Simulation summary

Q: What does HSE06@PBE give for a sheet of WTe2?
A: The computed bandgap energy is 1.43 eV.

Task: estimate the GGA-PBEsol result for Fe4P in Pm-3m.
Answer: magnetic moment 1.85 μ_B/atom

Q: What does PET-MAD-S 1.6 (machine-learned potential) give for ordered Sn0.5Ge1.5SiN4 in No. 6?
A: The ΔHf is -0.44 eV per atom.

Q: What does GGA-PBEsol give for SiC in Imm2?
A: The computed bandgap energy is 0.28 eV.
As measured, SiC (6H, P63mc) has a band gap of 3.0 eV (UV-Vis-NIR transmission).

Task: estimate the r²SCAN result for wurtzite GaAs in P63mc.
Answer: electron effective mass 0.05 m₀
In the lab, GaAs (phase not stated) shows an electron mass of 0.067 m_e (zone centre).

Q: What does GGA-PBEsol give for Co2NiSi6 in No. 164 (-2.4% biaxial strain in the (0001) plane)?
A: The lowest zone-center optical phonon frequency (negative if imaginary) is 116.9 cm^-1.

Q: What does GGA-PBEsol give for ordered Ta0.5Nb0.5C in No. 10?
A: The density of states within about 0.4 eV of the Fermi energy is 0.336 states/eV per atom and the energy per atom referenced to the C2/m atomic arrangement is 0.698 meV/atom.

Q: What does TPSS give for TiWC in No. 156 (+2% biaxial strain in the (10-10) plane, other dimensions held)?
A: The density of states within about 0.2 eV of the Fermi energy is 0.296 states/eV per atom and the average vF is 2.178 10⁵ m/s.